Simulation summary

Compound; Space group; Functional; Remark; Formation energy from the elements [eV atom⁻¹]; experiment
monoclinic KSbO2; C2/c, no. 15; DFT (PBEsol); -; -1.5; -
TaGaAl2; I4/mmm; PET-OMat-S (machine-learned potential); -; -0.3; -
trigonal GaAl2P2As; P3m1, no. 156; DFT-LDA; -; -0.5; -
tetragonal FePt2Hg; P4/mmm, no. 123; r2SCAN meta-GGA; -; -0.2; -
trigonal Mg3Zn3S4Se2; P3m1, no. 156; DFT (PBEsol); -; -1.1; -
orthorhombic Ni5Sn; Cmmm, no. 65; SevenNet-l3i5 (machine-learned potential); -; -0.1; -
orthorhombic barium indium oxide; Ima2, no. 46; HSE06 hybrid DFT; -; -2.1; -
CuAu-ordered AgInSe2; P-4m2; r2SCAN+D3(BJ)-ATM; -; -0.5; AgInSe2 (I-42d): formation enthalpy = -241.8 kJ/mol
TaS2H; R3m; DFT-LDA; -; -1.1; -
orthorhombic Nb2AsP; Pmc2_1, no. 26; PET-OMAD-S (machine-learned potential); -; -0.8; -
monoclinic SbTe2; C2/m, no. 12; HSE06+D3(BJ); -; -0.1; -
tetragonal LuScV2O8; I-4, no. 82; r2SCAN meta-GGA; -; -3.2; -
tetragonal beryllium dihydride; I-42d, no. 122; SevenNet-l3i5 (machine-learned potential); -; 0.0; BeH2 (phase not stated): formation enthalpy = -4.6 kcal/mol (298.15 K)
cubic Li2IrSb; F-43m, no. 216; DFT (PBEsol); -; -0.4; -
AlPSe3; C2/m; PET-OMAD-S+D3(BJ) (machine-learned potential); -; -0.3; -
triclinic KYIn2I3Cl3; P1, no. 1; r2SCAN+rVV10; -; -1.7; -
Ni4LiSb; C2/m; MACE-MPA-0 (machine-learned potential); -; -0.1; -
trigonal HfMoCN; P31m, no. 157; DFT (PBEsol); -; -0.6; -
Mg2Hg2SeTe3; P3m1; r2SCAN meta-GGA; -; -0.6; -
hexagonal strontium disilicide; P6_3mc, no. 186; r2SCAN+D3(BJ); doubtful: it includes the strain energy of another functional's geometry; -0.4; SrSi2 (I41/amd): formation enthalpy = -120.9 kJ/mol (298 K, Knudsen effusion mass spectrometry and weight loss)
Mg2Pt6B; Fm-3m; r2SCAN meta-GGA; -; -0.7; -
orthorhombic Ti4PSb3; Cmmm, no. 65; HSE06 hybrid DFT; -; -0.6; -
tetragonal MoPtAl2; P4/mmm, no. 123; SevenNet-l3i5 (machine-learned potential); -; -0.5; -
tetragonal Ca2PtSn; P4/mmm, no. 123; PET-OMAD-S (machine-learned potential); -; -0.8; -